Calculated properties

| Compound | Symmetry | Case | Functional | V/N [Å³/atom] | experiment |
|---|---|---|---|---|---|
| Sc6AgAuIn4 | I4/mmm | - | DFT (r2SCAN) | 21.5 | - |
| rhombohedral Na$_2$SrGeI$_6$ | R3 | - | DFT (PBEsol) | 38.2 | - |
| trigonal Ti$_2$SnS$_5$Se | P3m1 | - | r2SCAN+rVV10 | 21.1 | - |
| V4Nb | R-3m | - | PET-MAD-S 1.6 (machine-learned potential) | 14.5 | - |
| orthorhombic In$_4$PAsSb$_2$ | Pmm2 | P = 3 GPa | r2SCAN+D3(BJ) | 29.0 | - |
| orthorhombic LaCeIr$_2$Ga$_6$ | Amm2 | - | hybrid DFT (HSE06) | 19.5 | - |
| tetragonal WMoSn | I4/mmm | - | hybrid DFT (HSE06) | 18.5 | - |
| alpha-elemental boron | R$\bar{3}$m | +2.4% (0001) biaxial strain | DFT (PBEsol) | 7.5 | unstrained B (R-3m): volume 7.32 Å³/atom (diffraction) |